Calculated properties

formula & space group & case & method & remark & result & expt. \\
\hline
D019 Ti3In & P63/mmc & Pb substituting for In, 1 in 6 & PBEsol+DMFT & - & long-time d-shell moment in the paramagnet (maximum over sites) 0.235 μ_B; instantaneous d-shell moment (maximum over sites) 1.697 μ_B & - \\
W$_{2}$As$_{3}$ & C2/m, #12 & zinc on the tungsten site (8-fold site), substitution level 1/12 & vdW-DF2 & doubtful: it includes the strain energy of another functional's geometry & substitution energy 0.88 eV & - \\
WTi$_{2}$ & I4/mmm, #139 & neutral antisite titanium on the tungsten sublattice, 27-atom host supercell & r2SCAN+rVV10+SOC & - & electronic DOS in a window of about ±0.4 eV centered on the Fermi energy 1.434 states/eV per atom & - \\
CaMg5Sn6 & - & (010) film, about 14 Å thick ({110} on the underlying tetragonal axes), with Ag for the outermost Mg & HSE03 & - & theoretical E$_{g}$ 0.00 eV & - \\
monoclinic NbYO$_{4}$ & - & antimony on the yttrium site, substitution level 1/4 & DD-PBE0 & - & theoretical largest E$_{g}$ near the Fermi energy 4.103 eV; theoretical occupied-unoccupied gap 4.103 eV & undoped NbYO4 (monoclinic fergusonite, C2/c): band gap = 4.55 eV (powder, UV-vis diffuse reflectance) \\
Zr4C2NO & Cmmm & - & HSE & - & longitudinal wave velocity of the polycrystalline aggregate 8.163 km/s; aggregate shear-wave velocity V$_{S}$ 4.912 km/s; θ$_{D}$ from the mean sound velocity 699.2 K & - \\
WSiC2 & R3m & (11-20) surface, 4.6 Å film & DFT-LDA & - & vacuum work function 4.78 eV & - \\
Mg5Bi & R32 & (10-10) surface, 4.8 Å film & r²SCAN & - & mean nearest-neighbour distance 3.024 Å; extent of the slab's atomic coordinates along the surface normal 4.679 Å; smallest interatomic separation 2.932 Å & - \\
Ni$_{4}$Pt$_{3}$Co$_{2}$ & C2/m, #12 & manganese on the platinum site (next to 3 Co, 7 Ni and 2 Pt), substitution level 1/12 & GGA-PBEsol & - & electronic DOS in a window of about ±0.4 eV centered on the Fermi energy 1.229 states/eV per atom; spin polarization ratio near the Fermi energy -46.06 %; net spin magnetization integrated over the cell 32.32 μ_B; maximum local spin moment 3.198 μ_B & - \\
Zn$_{4}$Se$_{3}$Te & Pmm2, #25 & neutral tellurium monovacancy, vs. pure elements, 32 atoms/cell & r2SCAN+D3(BJ) & - & E$_{form}$ 2.10 eV & - \\
YFePdSi2 & I-4m2 & - & DFT-LDA & - & electronic DOS in a window of about ±0.2 eV centered on the Fermi energy 0.606 states/eV per atom & - \\
Li2PdTeO6 & R3 & Sb substituting for Te, 1 in 4 & GGA-PBEsol & - & substitution energy 0.38 eV & - \\
Al$_{2}$InPSb$_{2}$ & Imm2, #44 & - & HSE & - & unit-cell edge length a 4.302 Å; cell length b 12.78 Å; c-axis length 6.069 Å; ρ 4.410 g/cm³; mean nearest-neighbour distance 2.503 Å; mean nearest-neighbour (NN) distance of indium for a coordination number of 4 2.708 Å & - \\
AgYSrSTe$_{2}$ & Cmcm, #63 & - & HSE & - & formation energy per atom -1.54 eV atom⁻¹ & - \\
In$_{2}$Cu$_{3}$Pd$_{4}$ & C2/m, #12 & (010) surface plane, slab thickness = 4.0 Å & HISS & - & theoretical E$_{g}$ 0.00 eV & - \\
RbLiTeCl6 & P312 & (11-20) surface, 6.6 Å film & GGA-PBEsol & - & VBM depth below vacuum 6.52 eV & - \\
chalcopyrite SnZnP$_{2}$ & - & niobium on the tin site, substitution level 1/8 & PET-OMat-S+D3(BJ) (machine-learned potential) & - & substitution energy 0.75 eV & - \\
CrPdO$_{4}$ & I4$_{1}$md, #109 & - & GGA-PBEsol & - & electronic DOS in a window of about ±0.4 eV centered on the Fermi energy 0.446 states/eV per atom; spin polarization ratio near the Fermi energy 42.87 %; maximum local spin moment 1.593 μ_B & - \\
ZnSe & P4$_{2}$/mnm, #136 & (110) surface plane, slab thickness = 12.1 Å & r2SCAN+D3(BJ) & doubtful: the cell's symmetry or starting geometry may have kept it from a lower structure & surface energy per unit area 1.39 J/m^2 & ZnSe (F-43m): surface energy = 0.6 J/m² ((110) face, fracture energy, fracture experiments) \\
Zn2GaPN4 & Pmn21 & - & HSE & - & ρ 5.607 g/cm³; mean nearest-neighbour distance 1.776 Å; unit-cell edge length a 6.080 Å; cell length b 5.495 Å; c-axis length 5.097 Å; mean nearest-neighbour (NN) distance of zinc for a coordination number of 4 2.026 Å & - \\
TiTbSi & P4/nmm, #129 & neutral antisite silicon on the titanium sublattice, 24-atom host supercell & r2SCAN+SOC & doubtful & electronic DOS in a window of about ±0.4 eV centered on the Fermi energy 0.873 states/eV per atom; net spin magnetization integrated over the cell 47.13 μ_B; maximum local spin moment 5.995 μ_B; highest atom-resolved orbital moment m$_{L}$ in absolute value 0.384 μ_B & - \\
MnCo2Al & Fm-3m & - & SOGGA & - & electronic DOS in a window of about ±0.4 eV centered on the Fermi energy 0.715 states/eV per atom; spin polarization ratio near the Fermi energy 68.29 %; maximum local spin moment 2.596 μ_B & - \\
La$_{2}$O$_{3}$ & R$\bar{3}$c, #167 & (0001) surface plane, slab thickness = 7.7 Å & HISS+SOC & - & theoretical E$_{g}$ 3.75 eV & bulk La2O3 (P-3m1): band gap = 5.5 eV \\
BiPd$_{4}$Pt & - & (010)-oriented slab, slab thickness of about 8 Å, surface indexed in the ordered cell & GGA-PBEsol & - & unit-cell edge length a 4.860 Å; cell length b 4.897 Å; mean nearest-neighbour distance 2.747 Å; thickness d from the bottommost to the topmost atom 6.867 Å & - \\